{"compound": "Mn₂MoO₆", "space_group": "P3̄1m, no. 162", "method": "DFT-r2SCAN", "ΔEf [eV atom⁻¹]": -2.04}
{"compound": "In₅P₂Bi₃", "space_group": "I4̄m2, no. 119", "method": "DFT-PBEsol", "mean atomic volume [Å³/atom]": 32.4}
{"compound": "Cs2BaCa2Se4", "space_group": "C2/m", "method": "DFT-PBEsol", "mean atomic volume [Å³/atom]": 37.7}
{"compound": "β″-Al₃Mg", "system": "at the lattice parameters of MgGa₃", "method": "PBEsol+SOC", "calculated VBM–CBM gap [eV]": 0.00}
{"compound": "SbAsP₆", "space_group": "R3, no. 146", "method": "r2SCAN-L", "mean atomic volume [Å³/atom]": 22.1}
{"compound": "CdZnSSe", "space_group": "Pmm2", "method": "PBEsol+D3(BJ)", "calculated smallest valence-to-conduction band gap at the same k-point [eV]": 0.861, "experiment": "Cd0.5Zn0.5S0.5Se0.5 (wurtzite, P63mc): band gap = 2.43 eV (film, 300 K, optical transmission)"}
{"compound": "ScK₂RbBr₆", "space_group": "R3, no. 146", "method": "DFT-r2SCAN", "εs": 5.8}
{"compound": "Zn₂Y₃Sr", "space_group": "P4/mmm, no. 123", "method": "SCAN+rVV10", "calculated VBM–CBM gap [eV]": 0.00}
{"compound": "AgMoHf₂", "space_group": "P4/mmm, no. 123", "method": "DFT-PBEsol", "C13 [GPa]": 110.2, "C33 [GPa]": 164.6, "C44 [GPa]": 57.44, "direction-averaged Drude plasma frequency [eV]": 4.856, "basal-plane Drude plasma energy ħω_p [eV]": 4.718, "Drude plasma frequency for light polarized along c [eV]": 5.120}
{"compound": "MgSc2SnO6", "space_group": "R3", "system": "at 12 GPa", "method": "HSE06+BSE", "refractive index at λ = 589 nm from the Bethe–Salpeter equation": 2.091}
{"compound": "Ac2Lu2Te5S", "space_group": "Cm", "system": "-2.4% biaxial strain in the (010) plane", "method": "DFT-PBEsol", "lowest zone-centre optic mode frequency (negative when imaginary) [cm^-1]": 37.85}
{"compound": "AlN", "space_group": "P4₂/mnm, no. 136", "method": "r2SCAN+rVV10", "mean atomic volume [Å³/atom]": 10.8, "experiment": "AlN (P63mc): volume = 10.43 Å³/atom (diffraction)"}
{"compound": "1T-HfSe₂", "system": "uniaxial ε_[112̄0] = -2.4%, ε⊥ = 0", "method": "HSE06+D3(BJ)", "calculated smallest valence-to-conduction band gap at the same k-point [eV]": 1.757, "energy difference ΔE with respect to the unstrained lattice [meV atom⁻¹]": 6.221, "axial stress under uniaxial loading (tensile positive) [GPa]": -3.524, "experiment": "unstrained HfSe2 (1T, P-3m1): smallest direct gap = 2.02 eV (reflectivity)"}
{"compound": "rucklidgeite (Bi₂PbTe₄)", "space_group": "R3̄m, no. 166", "method": "DFT (LDA)", "ΔEf [eV atom⁻¹]": -0.26, "experiment": "formation enthalpy = -150 kJ/mol"}
{"compound": "Rh₆AlHf₂Sc₃", "space_group": "Immm, no. 71", "method": "TM", "calculated VBM–CBM gap [eV]": 0.00}
{"compound": "BaCaZnIn", "space_group": "F-43m", "method": "DFT-PBEsol", "lowest zone-centre optic mode frequency (negative when imaginary) [cm^-1]": 63.38, "total EPC strength λ": 0.921, "conduction-electron mean free path at 300 K [nm]": 3.059}
{"compound": "Sn₃HfS₃Se₅", "space_group": "P3m1, no. 156", "method": "rVV10", "ΔEf [eV atom⁻¹]": -0.63}
{"compound": "ordered ZnS₀.₂₅Se₀.₇₅", "space_group": "Cm, no. 8", "system": "-1.5% isotropic strain within the (001) plane", "method": "PET-OMAD-S (machine-learned potential)", "energy difference ΔE with respect to the unstrained lattice [meV atom⁻¹]": 3.013, "average in-plane stress (tensile positive) [GPa]": -1.517}
{"compound": "ZnMg₂S₃", "space_group": "P3̄m1, no. 164", "system": "at the lattice parameters of Mg₂ZnSe₃", "method": "DFT-PBEsol", "average nearest-neighbor distance [Å]": 2.682, "⟨d⟩ from the S site to its 6 NNs [Å]": 2.697}
{"compound": "BiY₆O₁₂", "space_group": "R3̄, no. 148", "method": "SevenNet-l3i5 (machine-learned potential)", "ΔEf [eV atom⁻¹]": -2.98}
{"compound": "NiV", "space_group": "Cmmm, no. 65", "system": "at the lattice parameters of VRh", "method": "HISS", "remark": "without LO-TO splitting", "maximum zone-center phonon frequency (no LO-TO splitting) [cm^-1]": 244}
{"compound": "MgBiS2I", "space_group": "C2/m", "method": "DFT-HSE06", "unit cell dimension a [Å]": 13.18, "unit cell dimension b [Å]": 4.018, "unit-cell edge length c [Å]": 9.807, "D_calc [g/cm^3]": 5.434, "average nearest-neighbor distance [Å]": 2.630, "β (conventional cell) [deg]": 93.05}
{"compound": "RhCu3", "space_group": "I4/mmm", "method": "r2SCAN+rVV10", "mean atomic volume [Å³/atom]": 12.1}
{"compound": "Au₂HfMg", "space_group": "Fm3̄m, no. 225", "system": "at the lattice parameters of MgHfPd₂", "method": "DFT-PBEsol", "density of states within about 0.2 eV of the Fermi energy [states/eV per atom]": 0.451, "average electron speed at the Fermi level [10⁵ m/s]": 6.739}
{"compound": "ordered In₀.₆Ga₀.₂Al₀.₂P", "space_group": "R3m, no. 160", "system": "at the lattice parameters of In₃GaAlAs₅", "method": "DFT-r2SCAN", "remark": "without LO-TO splitting", "maximum zone-center phonon frequency (no LO-TO splitting) [cm^-1]": 397}
{"compound": "Al₂GaPAs₂", "space_group": "P3m1, no. 156", "method": "GFN1-xTB (tight binding)", "mean atomic volume [Å³/atom]": 22.2}
{"compound": "ordered In₀.₅Ga₀.₅BN₂", "space_group": "I4̄2m, no. 121", "system": "at 1.5 GPa", "method": "DFT-r2SCAN", "remark": "without LO-TO splitting", "maximum zone-center phonon frequency (no LO-TO splitting) [cm^-1]": 913}
{"compound": "Ba2MgRh", "space_group": "R3m", "method": "MACE-MPA-0 (machine-learned potential)", "C44 [GPa]": 3.84, "Poisson's ratio (Hill)": 0.330, "polycrystalline longitudinal sound velocity [km s⁻¹]": 2.062, "transverse elastic wave velocity in the polycrystal [km s⁻¹]": 1.040, "Debye temperature from elastic wave velocities [K]": 101.7}
{"compound": "MgCaO₂", "space_group": "P3₁21, no. 152", "method": "DSH", "calculated VBM–CBM gap [eV]": 6.87}
{"compound": "LaLi₂S₃", "space_group": "P3̄m1, no. 164", "method": "PET-OMat-S (machine-learned potential)", "remark": "without LO-TO splitting", "maximum zone-center phonon frequency (no LO-TO splitting) [cm^-1]": 251}
{"compound": "In₃B₂As₄Sb", "space_group": "R3m, no. 160", "method": "LAK", "remark": "doubtful", "density of states within about 0.2 eV of the Fermi energy [states/eV per atom]": 0.043}
{"compound": "AgCu₅Pt₂La₄", "space_group": "Fmm2, no. 42", "method": "DFT-HSE06", "calculated VBM–CBM gap [eV]": 0.00}